DFT results

## Ba3H5Sn (#166)
DFT (r2SCAN) results
formation energy from the elements: -0.60 eV per atom

## AlGaPS (#164)
hybrid DFT (HSE06) results
calculated energy band gap: 1.78 eV

## Si-terminated 3C-SiC(111) covered with 1/3 ML each of H, OLi and SH at −0.5% strain
DFT (PBEsol) results
remark: counted from the hydrogen-terminated face
surface stress increment: -0.140 N/m

## Cl/F/H-terminated Si(111) surface (1/3 coverage each) at a strain of +3%
LDA results
remark: counted from the hydrogen-terminated face
surface stress increment: -0.0269 N/m

## LiO2RbZn (#15), start: r²SCAN
GW (G₀W₀@r²SCAN) results
calculated energy band gap: 4.99 eV

## PX-phase O3PbTi
DFT (r2SCAN) results
mean atomic volume: 14.7 Å^3/atom
observed: volume 14.65 Å³/atom (293 K, diffraction)

## Cl|Si3|CN at −2% strain with 6×10¹² electrons per cm²
LDA (charged gate) results
ΔEg (Stark): 4 meV

## ScPS (Cmcm), (010) surface
DFT (r2SCAN) results
WF: 4.46 eV

## Cl–Si3–H film carrying 1.2×10¹³ excess electrons per square centimeter
LDA (rigid bands) results
ΔEg (Stark): 19 meV
capacitance-equivalent thickness t_CET: 1.58 nm

## MgZn2-type Re2Sc, (10-10)-oriented surface
DFT (PBE) results
surface energy σ: 2.50 J/m^2

## K4O(SO4) (C2)
DFT (r2SCAN) results
formation energy from the elements: -1.71 eV per atom

## Ga3Rh2 (#164), (01-11)-oriented surface
PET-MAD, on a structure that it relaxed and DFT didn't results
carbon adatom adsorption energy Ead predicted by an ML potential on its own relaxed structure: 3.33 eV
ΔE_ads of CH3 (ML potential for both geometry optimisation and energy): 0.63 eV
carbon adsorption energy minus CH3 adsorption energy, relaxed and evaluated with a machine-learning interatomic potential: 2.70 eV

## AlBW MAB phase, (111)-oriented surface
DFT (r2SCAN) results
surface energy σ: 2.17 J/m^2

## Li5O3Rb (#123)
DFT (PBE) results
calculated energy band gap: 3.94 eV

## Mg2Pt2BiSb (P21/m)
DFT (r2SCAN) results
net spin moment: 0.00 μB/atom

## ordered Hg0.5Zn0.5Se0.5S0.5 (#156), (11-20)-oriented surface
r²SCAN+rVV10 results
surface energy σ: 0.39 J/m^2